Simulation summary

We ran r2SCAN with HSE06 band edges on B on Zn's site in ZnInGaO4 in R3m (in the growth that favours it most) (remark: further charges may be stable) and found that its ΔH$_f$ (E$_F$ = E$_{VBM}$ + E$_g$/2) is 0.19 eV.
We ran r2SCAN with HSE06 band edges on a Zr-on-Ca antisite defect in rhombohedral Ca1 O12 S3 Zr1 in R3c (under the most favorable growth conditions for the defect) (remark: further charges may be stable) and found that its formation energy at the VBM for charge state +2 is -5.66 eV.
When monoclinic F3 O1 Sb1 in P2$_1$/c is calculated with r2SCAN+rVV10, the shortest Sb–F bond length is 1.85 Å and the shortest Sb–O bond length is 1.95 Å.
When Y on the Hf site paired with Sn on the Hf site in monoclinic HfO$_2$ in P2$_1$/c is calculated with PBE0 (remark: the host may rearrange around Y_Hf(+1)), the binding energy E$_b$ ($\mathrm{Sn_{Hf}}^{×}$ + $\mathrm{Y_{Hf}}^{•}$ -> ($\mathrm{Sn_{Hf}}$–$\mathrm{Y_{Hf}}$)$^{•}$, energy cost of separating the pair) is 0.24 eV.
When orthorhombic B4 S7 Sn1 (100) in Pmn2$_1$ (terminated by half a layer of SnS over BS$_2$) is calculated with DFT (r2SCAN), the surface energy σ is 0.35 J/m2.
When tetragonal Cs1 I3 Sn1 (110) in P4/mbm (terminated by half a layer of Sn$_2$I$_2$ over I, from the bulk band edges) is calculated with hybrid DFT (HSE06), the VBM depth below vacuum is 4.46 eV. As measured, Cs1 I3 Sn1 (Pnma) has an ionisation energy of 5.63 eV (powder, He I UPS after Ar sputtering).
When a vacancy on the S sublattice in orthorhombic Ir1 S1 Sb1 in Pbca (under the most favorable growth conditions for the defect) is calculated with r2SCAN with HSE06 band edges (remark: further charges may be stable), the formation energy at the VBM for charge state 0 is 2.23 eV and the formation energy at the VBM for charge state -1 is 4.03 eV.
We ran DFT (r2SCAN) on tetragonal As2 Mn1 Ru1 Sr1 (101) in I$\bar{4}$m2 (terminated by Sr over Ru) and found that its workfunction is 2.44 eV.
We ran r2SCAN+rVV10 on monoclinic C$_6$H$_{16}$Ag$_2$Cl$_4$N$_2$ in P2$_1$/c and found that its atomic volume is 10.6 Å^3/atom. Experiment gives it a volume of 11.20 Å³/atom (293 K, diffraction).
We ran r2SCAN+rVV10 with HSE06 band edges on a vacancy on the Se sublattice in tetragonal Al2 Bi1 Se4 in P4/nnc (under the most favorable growth conditions for the defect) and found that its formation energy at the VBM for charge state -4 is 11.96 eV.
We ran r2SCAN with HSE06 band edges on Nb on the Si site in pseudocubic Si$_3$P$_4$ in P$\bar{4}$3m and found that its (+/0) donor level above the valence band is 0.19 eV and its (+/0) donor level below the conduction band is 0.83 eV.
We ran DFT (r2SCAN) on a dilute Sr solute in ThSi2-type YSi2 in I41/amd (remark: it replaces Y; with a chemical potential of -1.93 eV for the replaced atom) and found that its dissolution energy from the elemental solute is -1.16 eV.